Calculated properties

[HSE06@PBE] HYO2 [Pmn2_1, orthorhombic]: computed minimum direct band gap = 6.582 eV
[GGA-PBEsol] antiferrodistortive strontium titanate, uniaxial strain ε = -1% along [001]: computed minimum direct band gap = 1.949 eV [measured: unstrained SrTiO3 (perovskite, I4/mcm): band gap = 3.26 eV (single crystal, 3 K, optical absorption)]
[HSE06@PBE] YLuSi2O7 [C2/m], -1% biaxial strain in the (100) plane: computed minimum direct band gap = 6.733 eV
[HSE06@PBE] ordered ZnS0.5Se0.5 [P-4m2, tetragonal]: computed minimum direct band gap = 2.731 eV